DFT-HSE06 predicts that Cu substituting for Bi in SrBi2O6 in P-31m (1 in 6) has an a of 5.427 Å, a unit-cell edge length c of 5.409 Å, an average nearest-neighbor distance at the 6-coordinate dopant site of 1.868 Å and a ΔV/V (per-atom volumes) of -3.796 %.
DFT-r2SCAN predicts that AlB2-type VB2 has an a of 2.986 Å, a unit-cell edge length c of 3.012 Å, a density of 5.181 g/cm³, an average distance from each atom to its closest neighbor of 1.912 Å and an average distance from V to its 12 nearest neighbors of 2.289 Å. Measurements on it find a = 2.998 Å and a density of 5.05 g/cm³.
DFT-r2SCAN gives an Y dopant on an In site in wurtzite InAs in P63mc (1 of 18 replaced) an a of 4.328 Å, a unit-cell edge length c of 7.100 Å, an average nearest-neighbor distance at the 4-coordinate dopant site of 2.763 Å and a ΔV/V (per-atom volumes) of 1.114 %.
DFT-r2SCAN predicts that TaPt9Ga2 in P4/mmm has an a of 3.939 Å and a unit-cell edge length c of 11.75 Å.
HSE06+D3 gives Al2Mg2S2Se3 in P-3m1 an a of 3.803 Å, a unit-cell edge length c of 15.79 Å, a density of 3.390 g/cm³, an average distance from each atom to its closest neighbor of 2.371 Å and an avg. interlayer spacing of 15.79 Å.
DFT-PBEsol gives N substituting for O in Cs2PuO2Cl4 in C2/m (25% N) an a of 12.26 Å, a unit-cell edge length b of 7.330 Å, a unit-cell edge length c of 6.020 Å, a mean distance between the dopant and the closest atom of 1.710 Å and a ΔV/V (per-atom volumes) of -0.195 %.
DFT-r2SCAN predicts that Zn substituting for Ni (site 1 of 3) in Fe4PtNi3 in P4/mmm (1 in 12) has an a of 3.625 Å, a unit-cell edge length c of 7.289 Å, an average nearest-neighbor distance at the 12-coordinate dopant site of 2.563 Å and a ΔV/V (per-atom volumes) of 0.764 %.
r²SCAN+D3(BJ) predicts that molybdenite (MoS2) in P63/mmc has an a of 3.169 Å and a unit-cell edge length c of 12.35 Å. Measurements on it find a = 3.16 Å (2H).
DFT-r2SCAN predicts that AuCuIn2Te4 in I-42m has an a of 6.390 Å and a unit-cell edge length c of 12.48 Å.
DFT-HSE06 gives InGeO3 in P-31m an a of 5.317 Å, a unit-cell edge length c of 5.961 Å, a density of 5.357 g/cm³, an average distance from each atom to its closest neighbor of 1.858 Å and a minimum distance between any two atoms of 1.782 Å.
DFT-r2SCAN predicts that In2Ga2Al3As7 in Cm has an a of 7.086 Å, a unit-cell edge length b of 28.71 Å and a unit-cell edge length c of 4.095 Å.
DFT-r2SCAN predicts that a Li dopant on a Cu site in CuLaCaTe3 in Cmcm (1 of 6 replaced) has an a of 4.372 Å, a unit-cell edge length b of 14.25 Å, a unit-cell edge length c of 11.98 Å, an average nearest-neighbor distance at the 4-coordinate dopant site of 2.745 Å and a ΔV/V (per-atom volumes) of 0.690 %.
DFT-r2SCAN gives D019 SnTi3 an a of 5.889 Å and a unit-cell edge length c of 4.750 Å. Experimentally, it has a = 5.916, c = 4.764 Å (hexagonal D0_19, literature value).
DFT-r2SCAN predicts that TaAlB in C2/c has an a of 3.308 Å, a unit-cell edge length b of 14.57 Å and a unit-cell edge length c of 3.098 Å.
DFT-r2SCAN predicts that Pd substituting for Pt (4-fold site) in Sr2Pt3AgSn4 in P-4m2 (1 in 12) has an a of 4.688 Å, a unit-cell edge length c of 10.74 Å, an average nearest-neighbor distance at the 4-coordinate dopant site of 2.752 Å and a ΔV/V (per-atom volumes) of 0.116 %.
DFT-r2SCAN gives an As dopant on a S site (next to 1 Cu, 1 Hf and 2 Sc) in HfCuScS4 in Imma (1 of 16 replaced) an a of 7.356 Å, a unit-cell edge length b of 7.343 Å, a unit-cell edge length c of 10.46 Å, an average nearest-neighbor distance at the 4-coordinate dopant site of 2.567 Å and a ΔV/V (per-atom volumes) of 0.764 %.